DFT results

compound & symmetry & case & functional & remark & calculated band gap [eV] & measured \\
\hline
baddeleyite-type hafnium oxide & - & - & HSE06@PBE & - & 5.89 & band gap = 5.8 eV (monoclinic) \\
RuCoNiSi6 & Imm2 & at 8 GPa & LDA & - & 0.00 & - \\
KNbS$_3$ & R3m, rhombohedral & - & HSE06@PBE & - & 1.45 & - \\
ordered Cd$_{0.5}$Hg$_{0.5}$S & Pmn2$_1$, orthorhombic & - & HSE06 & - & 0.81 & - \\
silver antimony selenide & P3m1, trigonal & - & GW (G₀W₀@PBE) & - & 0.66 & AgSbSe2 (Fm-3m): band gap = 0.58 eV (298 K) \\
HfReS2Se2 & P-6m2 & +3.6% biaxial strain in the (0001) plane, other dimensions held & PBE & - & 0.00 & - \\
InAl$_2$As$_3$ & Cm, monoclinic & using the InAl$_2$P$_3$ cell parameters & PBEsol & - & 1.43 & - \\
SrCaNb$_2$O$_6$ & P4/mmm, tetragonal & - & LDA & - & 0.00 & - \\
ZrTi$_6$N$_7$ & R$\bar{3}$m, rhombohedral & P = 20 GPa & r2SCAN+rVV10 & - & 0.00 & - \\
T-lanthanum cuprate & I4/mmm, tetragonal & +3% equibiaxial strain in (001) & TPSS & - & 0.00 & - \\
spinel CdY2S4 & Fd-3m & - & HSE06 & - & 2.10 & - \\
orthorhombic indium monosulfide & Pnnm, orthorhombic & +4.5% [100]/[001] shear strain & HSE06@PBE & - & 1.49 & unstrained InS (Pnnm): band gap = 1.9 eV (single crystal, 300 K, optical measurements) \\
Zr2As3PS12 & Pm & - & HSE06@PBE & - & 2.17 & - \\
SnBiSbTe$_4$ & - & two-dimensional (2D) nanosheet, in-plane strain: -1.5%, biaxial & HSE06@PBE & doubtful: the step to a band edge, which was taken from another method's bands, may not hold here & 0.90 & - \\
ordered Ga$_{0.5}$Al$_{0.5}$Sb & R3m, rhombohedral & +1.12% [1$\bar{1}$00]/[11$\bar{2}$0] shear strain & PBEsol & - & 0.25 & - \\
α-quartz GeO2 & P3221 & - & PBEsol & - & 3.18 & band gap = 6.6 eV (hexagonal, quartz type) \\